{"formula": "Sc4Se3STe2", "sg": "C2", "xc": "vdW-DF3-opt1", "E_form [eV per atom]": -1.66}
{"formula": "MgCuO2", "sg": "P4/mmm", "xc": "BLYP", "minimum optical phonon frequency ω_min at the Γ point (imaginary modes negative) [cm^-1]": -246.1}
{"formula": "Cs3Li3P2", "sg": "R-3m", "xc": "r2SCAN", "minimum optical phonon frequency ω_min at the Γ point (imaginary modes negative) [cm^-1]": 34.99}
{"formula": "Li2TlAsTe4", "sg": "I-42m", "xc": "HSE06", "E_form [eV per atom]": -0.46}
{"formula": "YGa2", "sg": "Cmcm", "xc": "PET-OMAD-S (machine-learned potential)", "minimum optical phonon frequency ω_min at the Γ point (imaginary modes negative) [cm^-1]": -49.91}
{"formula": "Cr3WSb8", "sg": "P422", "case": "-3.6% biaxial strain in the (110) plane", "xc": "r²SCAN+SOC", "electronic density of states near the Fermi level (within about 0.4 eV) [states/eV per atom]": 0.508, "largest on-site spin moment [μ_B]": 3.649, "maximum on-site orbital magnetic moment (absolute value) [μ_B]": 0.042}
{"formula": "SrZnSn", "sg": "P63/mmc", "xc": "r²SCAN+rVV10+SOC", "theoretical band-gap energy [eV]": 0.00}
{"formula": "Nb3TaMo4", "sg": "P4/mmm", "xc": "r2SCAN", "ρ [g/cm³]": 10.51, "average nearest-neighbor distance ⟨dNN⟩ [Å]": 2.786, "lattice parameter a [Å]": 3.218, "cell length c [Å]": 12.87, "average of the 8 shortest interatomic distances from the Ta site [Å]": 2.788}
{"formula": "Sc2SSe2", "sg": "C2/m", "xc": "r²SCAN+D3(BJ)", "E_form [eV per atom]": -2.10}
{"formula": "Mg4S2SeTe", "sg": "I-42m", "xc": "PBEsol", "remark": "doubtful", "orientationally averaged effective hole mass (harmonic average) [m0]": 0.846}
{"formula": "Hf2ZrAgN", "sg": "P4/mmm", "xc": "r2SCAN", "theoretical band-gap energy [eV]": 0.00}
{"formula": "PtCd2", "sg": "Fm-3m", "xc": "HSE06", "E_form [eV per atom]": -0.31}
{"formula": "Ti2Nb", "sg": "I4/mmm", "xc": "PBEsol", "ab-plane ρ × λ [10⁻¹⁶ Ω m²]": 7.098, "ρ0λ along c [10⁻¹⁶ Ω m²]": 5.794}
{"formula": "rutile SnO2", "case": "-4.5% uniaxial strain along [110]", "xc": "PBEsol", "volume [Å^3/atom]": 11.8, "experimental value": "unstrained SnO2 (P42/mnm): volume 11.91 Å³/atom (diffraction)"}
{"formula": "MgCdZn3S5", "sg": "R3m", "xc": "MACE-MPA-0 (machine-learned potential)", "volume [Å^3/atom]": 22.0}
{"formula": "Zn2Pb2SnS5", "sg": "R3m", "xc": "PBEsol", "E_form [eV per atom]": -0.49}
{"formula": "PtCo2Pd", "sg": "P4mm", "xc": "WC", "electronic density of states near the Fermi level (within about 0.2 eV) [states/eV per atom]": 0.988, "Fermi velocity averaged over the Fermi surface [10⁵ m/s]": 3.699, "spin polarisation near the Fermi level [%]": -53.59, "largest on-site spin moment [μ_B]": 1.861}
{"formula": "HgZnS2", "sg": "Pmn21", "xc": "LDA", "polycrystalline transverse sound velocity [km s⁻¹]": 1.909, "Debye temperature ΘD from the average sound velocity [K]": 228.9}
{"formula": "BaAl2Se4", "sg": "I422", "xc": "TASK", "CBM effective mass [m0]": 0.43}
{"formula": "MgHgS2", "sg": "I-42d", "xc": "PET-MAD-S 1.6 (machine-learned potential)", "C44 [GPa]": 24.93, "Hill-averaged Poisson ratio": 0.366, "vL (polycrystal) [km s⁻¹]": 3.995, "polycrystalline transverse sound velocity [km s⁻¹]": 1.839, "Debye temperature ΘD from the average sound velocity [K]": 212.9}
{"formula": "Ru2AlP", "sg": "P4/mmm", "xc": "HISS", "theoretical band-gap energy [eV]": 0.00}
{"formula": "RuCo2NiSi8", "sg": "P4/mmm", "case": "+2% biaxial strain in the (001) plane", "xc": "PBEsol", "electronic density of states near the Fermi level (within about 0.4 eV) [states/eV per atom]": 0.380, "average in-plane stress (tensile positive) [GPa]": 2.375}
{"formula": "Na2PbGeSe4", "sg": "Cm", "case": "+2.25% biaxial strain in the (010) plane", "xc": "PBEsol", "volume [Å^3/atom]": 24.7}
{"formula": "ZrNb2C2", "sg": "R-3m", "xc": "r2SCAN", "phonon-limited in-plane resistivity ρab at 300 K [μΩ·cm]": 16.87, "phonon-limited electrical resistivity ρc at 300 K [μΩ·cm]": 20.93, "electron-phonon coupling parameter": 0.242, "electronic mean free path ℓ at 300 K [nm]": 13.06}